DFT results

| crystal | space group | case | method | remark | result | observed |
|---|---|---|---|---|---|---|
| Mg2Sn3S4Se | Imm2 | - | DFT-PBEsol | - | ΔHf -0.8 eV atom⁻¹ | - |
| Ca₂LaFeO₆ | R3̄, no. 148 | -3.6% equibiaxial strain in (0001) | DFT-PBE | - | out-of-plane strain ε⊥ for the (0001) orientation 2.877 % | - |
| zincblende SiGe | - | +1.2% equibiaxial strain in (110) | GW (G₀W₀@PBE) | - | calculated direct band gap 1.820 eV | - |
| W2Ta3 | Fmmm | -3% uniaxial strain along [100] | PET-OMAD-S (machine-learned potential) | - | ΔE vs. the undeformed cell 9.042 meV/atom; uniaxial normal stress (compression negative) -6.100 GPa | - |
| NbWHf₂O₈ | Cm, no. 8 | in the NbWTi₂O₈ lattice | DFT-r2SCAN | - | electronic DOS in a window of about ±0.4 eV centered on the Fermi energy 0.149 states/eV per atom | - |
| Sn₂WMoS₈ | Pmm2, no. 25 | -1.5% strain applied along the [100] axis | PBE+D3(BJ) | - | unit-cell edge length a 3.316 Å; cell length b 10.52 Å; cell parameter along the c axis 6.647 Å; mass density 5.539 g/cm³; avg. NN distance rNN 2.430 Å; shortest Mo–X distance (X in the first shell) 2.367 Å | - |
| PbTiO₃ | Pm3̄m, no. 221 | in the PbHfO₃ lattice | PBE0 | - | calculated direct band gap 3.571 eV | - |
| CoCu₅Sn₆ | R3̄, no. 148 | - | RPBE | - | calculated VBM–CBM gap 0.0 eV | - |
| Hg₃Mg₃SeTe₅ | P3m1, no. 156 | - | PET-OMat-S (machine-learned potential) | - | ΔHf -0.5 eV atom⁻¹ | - |
| GeTaCSn | R3m, no. 160 | - | rVV10 | doubtful | cell parameter along the c axis 26.06 Å | - |
| RuCo2TiSi8 | Pmmm | on the lattice of RuCo2NiSi8 | DFT (LDA) | - | electronic DOS in a window of about ±0.4 eV centered on the Fermi energy 0.499 states/eV per atom | - |
| LiAgClBr | P4/mmm, no. 123 | - | DFT-PBEsol | - | frequency of the lowest Γ-point optical mode (negative values denote imaginary frequencies) -80.93 1/cm; one-third of the trace of the high-frequency dielectric tensor 4.582 | - |
| LaYAl₂O₆ | R32, no. 155 | +1% strain applied along the [0001] axis | DFT-PBE | - | unit-cell edge length a 5.361 Å; cell parameter along the c axis 13.15 Å; mass density 5.750 g/cm³; avg. NN distance rNN 2.008 Å; shortest Al–X distance (X in the first shell) 1.913 Å; largest Al–ligand distance in the first coordination shell 1.939 Å | - |
| InSbNAs | P3m1 | - | PET-OMat-S (machine-learned potential) | without LO-TO splitting | maximum zone-center phonon frequency (no LO-TO splitting) 415 1/cm | - |
| CoPdCu | P-3m1 | -0.75% biaxial strain in the (0001) plane | LAK | - | electronic DOS in a window of about ±0.2 eV centered on the Fermi energy 0.648 states/eV per atom; spin polarisation in the vicinity of the Fermi level -57.25 %; highest spin moment of any atom 2.089 μB | - |
| CdHgBr4 | - | sheet, +1.6% uniaxial strain in its plane, at right angles to a shortest lattice vector | DFT-r2SCAN | - | electron affinity (EA) 4.8 eV | - |
| In₂SeS | P6̄m2, no. 187 | -1% strain applied along the [112̄0] axis | DFT-HSE06 | - | calculated direct band gap 1.192 eV | - |
| AuLiGa | F4̄3m, no. 216 | - | MACE-MPA-0 (machine-learned potential) | - | longitudinal wave velocity of the polycrystalline aggregate 2.613 km s⁻¹; speed of sound (shear waves, polycrystal) 0.782 km s⁻¹; elastic Debye temperature θD 98.77 K | - |
| wurtzite InSb | - | - | DFT-r2SCAN | - | average volume per atom 35 Å3/atom | InSb (F-43m): volume = 33.85 Å³/atom (diffraction) |
| ZrSiSe | P4/nmm, no. 129 | - | PBE+D3(BJ) | - | average volume per atom 18 Å3/atom | volume = 18.30 Å³/atom (diffraction) |
| Re₂Pt₂SnSb | R3m, no. 160 | - | PW91 | - | magnetic moment per atom 0.4 Bohr magnetons per atom | - |
| HfAlN | P31m | - | DFT-r2SCAN | - | electronic DOS in a window of about ±0.2 eV centered on the Fermi energy 0.288 states/eV per atom | - |
| Cs₄BiTaBr₁₂ | P3̄m1, no. 164 | - | PET-MAD-S 1.6+D3(BJ) (machine-learned potential) | - | ΔHf -1.7 eV atom⁻¹ | - |
| InCu3O2 | R-3m | +3.6% biaxial strain in the (0001) plane | DFT-PBEsol | - | average volume per atom 16 Å3/atom | - |